Formula; Space group; System; Method; Remark; Result; experiment
Mg3O7Zn4; Cm, No. 8; ordering with Cm symmetry, 48% of pairs unlike; r²SCAN; -; volume 11.8 Å³/atom; -
AlAsInSb; R3m, No. 160; in the unit cell of InGaSbAs; PET-MAD-S 1.6 (machine-learned potential); -; min. optical phonon freq. at Γ (imag. as negative) 50.72 1/cm; -
NiO3Zn2; P-3m1, No. 164; -; r²SCAN; -; volume 9.5 Å³/atom; -
3R-tungsten(IV) sulfide; -; under uniaxial strain of +2% in the [0001] direction; LDA; -; volume 17.4 Å³/atom; unstrained WS2 (R3m): volume = 17.74 Å³/atom (diffraction)
CoMo2S4; C2/m, No. 12; (010) biaxial strain, ε = -0.75%; GGA-PBE; -; computed VBM–CBM gap 0.00 eV; -
GaInO3; R-3, No. 148; -; GGA-PBE; -; average electron effective mass 0.17 mₑ; -
Co2Fe3Pd; P-3m1, No. 164; -; EAM (force field); -; min. optical phonon freq. at Γ (imag. as negative) 133.0 1/cm; -
rhombohedral moly disulfide; -; under biaxial strain of +1% in the (0001) plane, other dimensions fixed; PBE+D3(BJ); without LO-TO splitting; ω_max(Γ) 458 1/cm; unstrained MoS2 (P63/mmc): highest zone-centre phonon = 470 cm⁻¹ (300 K, infrared reflectivity)
ThAu2; P6/mmm; -; r2SCAN+SOC; -; volume 22.6 Å³/atom; volume = 22.25 Å³/atom (diffraction)
fluorite-type niobium dihydride; Fm-3m, No. 225; -; WC; -; B0 194 GPa; -
GaInN2; P3m1, No. 156; under uniaxial strain of +0.5% in the [0001] direction; GFN1-xTB (tight binding); -; volume 15.0 Å³/atom; -
Cu3Se2Te; P3m1, No. 156; (0001) biaxial strain, ε = +3%; GGA-PBEsol; doubtful; relative change in the (0001) interplanar spacing -1.677 %; -